Calculated properties

AlGaN2 (space group No. 26) | PBEsol (remark: without LO-TO splitting) | highest Γ-point phonon frequency 713 1/cm
BaMgB2O5 (space group No. 5), under biaxial strain of -0.5% in the (100) plane | HSE06 | lattice parameter a 6.394 Å | unit-cell edge length b 9.177 Å | c 4.089 Å | crystal density 3.675 g/cm³ | ⟨dNN⟩ 1.577 Å | shortest Ba–X distance (X in the first shell) 2.709 Å
yttrium orthoniobate (space group No. 13) | PBEsol | lowest zone-center optical phonon frequency (negative if imaginary) 142.7 1/cm
HgSnBiSb (space group I212121) | AM05 | electronic density of states near the Fermi level (within about 0.2 eV) 0.120 states/eV per atom
In4NAs3 (space group Pmm2) | r²SCAN+D3(BJ)-ATM | electronic density of states near the Fermi level (within about 0.4 eV) 0.045 states/eV per atom
Zr2TiS3H3Br3 (space group No. 8) | PBEsol+DMFT | largest local d moment surviving at long times in the paramagnet 0.000 Bohr magnetons | highest instantaneous on-site magnetic moment of the d electrons 1.487 Bohr magnetons
InAlN2 (space group No. 166) | r2SCAN | lattice parameter a 3.076 Å | c 15.29 Å | crystal density 6.753 g/cm³ | ⟨dNN⟩ 2.141 Å | shortest N–X distance (X in the first shell) 2.091 Å | maximum distance from N to its first-shell neighbors 2.289 Å
SnGeSiO6 (space group No. 149) | WC | CBM effective mass 0.26 m_0
NbRu3 (space group No. 194) | PBEsol | theoretical electronic band gap 0.00 eV [lab value: NbRu3 (phase not stated): band gap = 0 eV (a metal, no gap)]
AgInTe2 (space group R3m) | revTPSS | enthalpy of formation -0.12 eV per atom [lab value: AgInTe2 (I-42d): formation enthalpy = -115.1 kJ/mol, or -0.2982 eV/atom (powder, 298 K, solid-state EMF at 420-489 K)]
RbBrF2 (space group No. 194) | HSE06 | theoretical electronic band gap 4.63 eV
orthorhombic CuGeO3 (space group Pmma) | r²SCAN+D3(BJ) (remark: not the ground state) | enthalpy of formation -1.36 eV per atom
KRb2InF4 (space group No. 6) | LDA | theoretical smallest direct gap 3.493 eV
PdAgO2 (space group No. 47), under biaxial strain of +2% in the (001) plane | r2SCAN | volume per atom 13.9 Å³/atom
B2BrI5 (space group No. 6), under an applied pressure of 6 GPa | PET-OMat-S+D3(BJ) (machine-learned potential) | lowest zone-center optical phonon frequency (negative if imaginary) 30.09 1/cm
Cu3Au3As2 (space group No. 69) | r2SCAN | crystal density 7.404 g/cm³ | ⟨dNN⟩ 2.334 Å | lattice parameter a 9.067 Å | unit-cell edge length b 9.426 Å | c 9.777 Å | average nearest-neighbor distance around Cu (CN = 2) 2.268 Å
Ca3ZnO4 (space group No. 6) | r²SCAN+D3(BJ)-ATM | CBM effective mass 0.39 m_0
Mg2YSi2 (space group No. 139) | TPSS | electronic density of states near the Fermi level (within about 0.2 eV) 0.420 states/eV per atom
ScGeSe3 (space group No. 148) | HSE06+D3(BJ) | bulk elastic modulus 38 GPa
SrCa2Si (space group No. 123) | LDA (remark: without LO-TO splitting) | highest Γ-point phonon frequency 227 1/cm
WV2Si6 (space group C222) | HSE12 | electronic density of states near the Fermi level (within about 0.2 eV) 0.151 states/eV per atom
Hf4PtCo (space group No. 123) | r2SCAN | volume per atom 18.6 Å³/atom
Y3Sc2AlN6 (space group No. 123) | PBEsol | lowest zone-center optical phonon frequency (negative if imaginary) -285.3 1/cm
KScS2 (space group No. 166) | SCAN | theoretical electronic band gap 2.18 eV